DFT results

Task: estimate the HISS result for Mg at the Ru position in Al₂Ru (space group No. 139) (on 1 of 9 sublattice sites).
Answer: computed largest gap near EF 0.751 eV and computed energy gap between occupied and unoccupied states 0.751 eV
Experiment gives undoped Al2Ru (Fddd) a band gap of 0.3 eV (polycrystal, 95% dense, Arrhenius fit of resistivity above 500 K).